1. Pt$_{3}$Cu$_{4}$Al (#160), Au atom occupying a Cu lattice site (site 3 of 4), x_Au = 25%: TASK density of states within about 0.4 eV of the Fermi level 0.534 states/eV per atom
2. PdCu$_{5}$ (#65): r2SCAN+SOC density of states within about 0.2 eV of the Fermi level 0.292 states/eV per atom
3. 21R-SiC (#160): DFT-r2SCAN lattice constant a 3.078 Å, lattice constant c 52.85 Å [measured: a = 3.08, c = 52.89 Å (21R)]
4. LiLaGe$_{2}$ (#62), (001)-oriented surface, 5.4 Å slab: DFT-PBEsol ionization potential 3.38 eV
5. MoGe$_{5}$N$_{8}$ (#53), dopants on mutually distant sites: DFT-r2SCAN (remark: doubtful) interaction energy of the pair (negative for attraction) -0.229 eV
6. TiAl (R-3m), (0001) surface, 9.1 Å film: r2SCAN+D3(BJ)-ATM work function 4.42 eV
7. Sn$_{3}$Se$_{2}$S$_{4}$ (#2), 2D form, layer count 2: SCAN ionization potential 6.75 eV
8. Pt$_{2}$Ag$_{5}$ (#12): DFT-PBEsol energy of formation 0.02 eV per atom
9. Mg$_{2}$AgInSe$_{4}$ (#121): DFT-PBEsol volume 26.7 Å³ per atom
10. Ir3Se2Te4 (C2/m), (110) surface, 11.6 Å film: DFT-r2SCAN surface energy 1.15 J/m²
11. In2Ga4Te3S3, Sb substituting for Te (next to 1 Ga and 2 In) in a sheet, 16.7% Sb: HSEsol (remark: doubtful) net spin moment of the cell 0.000 μB, largest spin moment on one atom 0.000 μB
12. Ti$_{2}$NiAl$_{3}$ (#194), (10$\bar{1}$0)-oriented surface, 13.2 Å slab: DFT (LDA) density of states within about 0.2 eV of the Fermi level 1.190 states/eV per atom, largest spin moment on one atom 0.000 μB
13. Mg$_{2}$FeGa$_{3}$ (#63), (110)-oriented surface, 9.0 Å slab: DFT-HSE06 density of states within about 0.2 eV of the Fermi level 0.271 states/eV per atom, spin polarisation near the Fermi level 10.68 %
14. TaNbO$_{5}$ (#5), neutral Ta antisite on the Nb site, relative to the pure elements, supercell of 28 atoms: MACE-MPA-0 (machine-learned potential) defect formation energy -1.06 eV
15. α-GeSe (#62): r2SCAN+rVV10 (remark: doubtful: two programs disagree under rev-vdW-DF2) lattice constant c 4.518 Å [measured: a = 10.833, b = 3.836, c = 4.395 Å (orthorhombic alpha-GeSe, single crystal, 250.7 K, Pnma setting, single-crystal XRD, on the paper's own axes)]
16. ordered Rb$_{0.5}$Na$_{2.5}$As (#71), (010)-oriented surface, 8.9 Å slab: sX-LDA calculated band gap 0.36 eV